First-principles data

monoclinic Ru2GeSi (P2_1) by PBE -> calculated band gap 0.16 eV; vs experimental value: RuSi0.5Ge0.5 (alloy, P213): band gap = 0.2 eV (electrical transport)
TaNb2WO8 (P-1) by PBEsol -> calculated band gap 0.00 eV